Computed values

According to GGA-PBE, LuBiAl2O6 (R3) (+2.4% biaxial strain in the (0001) plane, other dimensions held) (remark: doubtful) has a strain energy of 16.15 meV atom⁻¹. At the MACE-MPA-0 (machine-learned potential) level, orthorhombic ordered Ba0.5Ca0.5MgZn (Amm2) ((100) in-plane biaxial strain of -1%) shows an average volume per atom of 26.1 A^3/atom. At the GGA-PBE level, trigonal ordered AlP0.5As0.5 (P3m1) (+1.2% [0001]/[1-100] shear strain) shows a harmonic average of the effective mass of holes over crystal directions of 0.355 m_0. According to GFN1-xTB (tight binding), trigonal ordered Ga0.5Al0.5P (P3m1) (uniaxial strain ε = +1% along [1-100]) has an average volume per atom of 22.0 A^3/atom. According to GGA-PBEsol, AlGa4As5 (I-4) has an E_f of -0.34 eV/atom. According to PET-MAD-S 1.6 (machine-learned potential), monoclinic ordered Ge0.5Si2.5N4 (Pm) ((001) in-plane biaxial strain of -3%) has an average volume per atom of 10.3 A^3/atom. At the MACE-MPA-0 (machine-learned potential) level, GaB2N2P (P3m1) shows an incompressibility of 199 GPa. According to GGA-PBEsol, rhombohedral W2NbTa2C5 (R-3m) ((0001) in-plane biaxial strain of +1.5%) (remark: doubtful) has an electronic density of states near the Fermi level (within about 0.2 eV) of 0.349 states/eV per atom. According to GGA-PBEsol, cubic copper (Cu) (Fm-3m) (uniaxial strain ε = +3% along [111]) has an electronic density of states at the Fermi level N(E_F) of 0.301 states/eV per atom, a mean magnitude of the group velocity on the Fermi surface of 10.84 10⁵ m/s, a strain energy of 7.534 meV atom⁻¹ and a σ (uniaxial, tension positive) of 6.565 GPa. According to GGA-PBE, tetragonal SnNbPb2O6 (P4/mmm) has a computed E_g of 0.00 eV. According to GGA-PBEsol, GeSi3O8 (P3) has an average volume per atom of 16.3 A^3/atom. At the GGA-PBE level, cubic LaAlO3 (Pm-3m) shows an average volume per atom of 11.1 A^3/atom. In the lab, LaAlO3 (Pm-3m) shows a volume of 11.08 Å³/atom (diffraction). According to PBE+U, Ag2CoGe2O6 (Fdd2) has an average volume per atom of 15.0 A^3/atom. At the GGA-PBEsol level, tetragonal PbTiSr2O6 (P4/mmm) (at 6 gigapascals) shows an average volume per atom of 13.3 A^3/atom. At the r²SCAN level, tetragonal ordered NbMoGe0.5Si3.5 (P4mm) shows a density of 6.314 g/cm3, an average nearest-neighbor distance of 2.628 Å, a unit-cell parameter a of 3.246 Å, a lattice parameter c of 16.14 Å and a ⟨d⟩ from the Nb site to its 10 NNs of 2.695 Å. According to GGA-PBEsol, orthorhombic ZrSiCSn (Pmm2) (remark: doubtful: it includes the strain energy of another functional's geometry) has an E_f of 0.31 eV/atom. According to GGA-PBE, cubic Tl3PBr6 (Fm-3m) has an electron band mass of 0.14 m_0. At the r²SCAN level, tetragonal ZnCd2 (I4/mmm) shows an electronic density of states near the Fermi level (within about 0.2 eV) of 0.342 states/eV per atom and a mean magnitude of the group velocity on the Fermi surface of 13.45 10⁵ m/s. At the SevenNet-l3i5+D3(BJ) (machine-learned potential) level, a nanosheet of ZrSSe (+2% in-plane biaxial strain) (remark: without LO-TO splitting) shows a top zone-centre optical mode of 327 cm⁻¹. According to SevenNet-l3i5 (machine-learned potential), trigonal MoCrN2 (P-3m1) has an E_f of -0.44 eV/atom. According to GGA-PBE, Cd4HgZnS6 (Cm) (at 4 GPa) has an electron band mass of 0.11 m_0. At the r2SCAN0 level, orthorhombic IrCaS2O (Cmcm) (at 10 gigapascals) shows a computed E_g of 0.00 eV. According to GGA-PBE, rhombohedral CdPbTe2 (R-3m) ((0001) in-plane biaxial strain of +1.5%) (remark: doubtful) has an electronic density of states near the Fermi level (within about 0.2 eV) of 0.102 states/eV per atom. At the HSE06@PBE level, GeSiO4 (P-421m) (+0.5% uniaxial strain along [001]) shows a computed min. direct gap of 4.898 eV. According to PET-MAD-S 1.6 (machine-learned potential), monoclinic BeInN (P21/c) has an average volume per atom of 13.7 A^3/atom. According to GGA-PBEsol, orthorhombic MnHfCaSrO6 (Pmmm) has a magnetic moment per atom of 0.30 μB/atom. According to WC, h-MgO (P63/mmc) has an E_f of -2.78 eV/atom. In the lab, MgO (Fm-3m) shows a formation enthalpy of -601.7 kJ/mol (298 K, Kubaschewski thermochemical tables). At the MACE-MPA-0 (machine-learned potential) level, orthorhombic Ti2N2O (Cmc21) shows a lowest zone-center optical phonon frequency (negative if imaginary) of 79.72 cm⁻¹. At the HSE06@PBE level, rhombohedral NbBiLi2O6 (R3) (uniaxial strain ε = +1% along [0001]) shows a computed E_g of 3.03 eV. According to RPBE, trigonal CdZn4MgO6 (P3m1) (remark: doubtful: it includes the strain energy of another functional's geometry) has an E_f of -1.51 eV/atom. According to MACE-MPA-0 (machine-learned potential), monoclinic Li2ZrO3 (C2/c) (+0.5% biaxial strain in the (001) plane) has a strain energy of 0.353 meV atom⁻¹ and an average in-plane stress (tensile positive) of 1.078 GPa. According to GGA-PBEsol, tetragonal ordered HgSe0.4Te0.6 (I-4m2) has an average volume per atom of 32.3 A^3/atom.